Compound  Space group  Case  Method  Computed Eg [eV]  expt.
Sr3Ru2O7  I4/mmm  -  HSE06 hybrid DFT  0.00  -
Na3AgH4O4  Cm  -  DFT (PBEsol)  1.02  -
Ag3PS3  R3c  -  r2SCAN meta-GGA  1.49  -
2H-WTe2  P63/mmc  -  rev-vdW-DF2  0.78  WTe2 (1T'): band gap 0.06 eV (monolayer, film, epitaxial, approximate, spin-orbit gap, STS and ARPES)
Tl2InGaSe4  I-42m  uniaxially strained by +1.5% along [001]  r2SCAN meta-GGA  1.09  -
MgN2O6  Pa-3  at the lattice parameters of MnN2O6  DFT (PBE)  3.84  -
alpha-Ge  -  -  HSE06 hybrid DFT  0.29  -
Ge3Si5  Cm  +1.5% [100] uniaxial strain, lateral dimensions fixed  DFT (PBEsol)  0.32  -
MgCdZn2S4  P3m1  -3% [0001] uniaxial strain, lateral dimensions fixed  DFT (PBE)  1.72  -
Ge9Si7  Pm  +1.2% biaxial strain in the (100) plane  HSE06@PBE  0.65  -
VMnB2  Amm2  -  optB88-vdW  0.00  -
α-Rh2O3  -  (0001)-plane biaxial strain: +3%  r²SCAN+D3(BJ)  0.71  unstrained Rh2O3 (I, R-3c): band gap 1.4 eV
TiSiC2  P3m1  uniaxially strained by -3% along [0001]  WC  1.17  -
RbAlH4  I-4m2  -  HSE06@PBE  5.15  -
SrSe  Fm-3m  -  r2SCAN meta-GGA  2.69  band gap 3.81 eV (NaCl structure, 2 K, indirect, X-Gamma)
Ga2PSb  P3m1  at the lattice parameters of Ga2AsSb  DFT-LDA  0.00  -
GeSi2O6  C222  -  r2SCAN meta-GGA  5.32  -
CdSnO2  P4/nmm  -  DFT-LDA  0.87  -
rutile FeF2  P42/mnm  -  r²SCAN0  4.75  -
SnSi5C6  C2  (100)-plane biaxial strain: +2.4%, cell clamped out of plane  DFT (PBEsol)  1.33  -
wurtzite GaN  -  -  GW (G0W0@PBE)  2.82  band gap 3.45 eV (hexagonal)
Ni6GaBi  Pmm2  -  DFT (PBE)  0.00  -
BC2N  P2221  -  GW (G0W0@PBEsol)  3.53  BC2N (phase not stated): band gap 2.1 eV (indirect, high-resolution EELS)
In2GeSiO7  Cm  (100)-plane biaxial strain: -1.5%  r2SCAN meta-GGA  3.23  -
RbNbS3  Amm2  -  PBE0  1.36  -
Pb2SeTe  C2/m  P2/m ordered phase, 50% dissimilar pairs  HSE06 hybrid DFT  0.90  PbSe0.5Te0.5 (alloy, Fm-3m): band gap 0.3 eV (300 K, optical gap)
SnGeSi8  R3m  -  DFT-LDA  0.00  -
CoPt2Ni3Si6  P4mm  (001)-plane biaxial strain: +1%, cell clamped out of plane  r2SCAN meta-GGA  0.00  -
tetragonal PbTiO3  -  (100)-plane biaxial strain: -1.2%  DFT-LDA  1.86  -
In4PAs2Sb  Pm  -  PBE+D3  0.00  -
LiAg2Tl  I4/mmm  at the lattice parameters of LiPd2Tl  WC  0.00  -
Al4PAs3  Cm  at the lattice parameters of Ga4PAs3  HSE06+D3(BJ)  2.15  -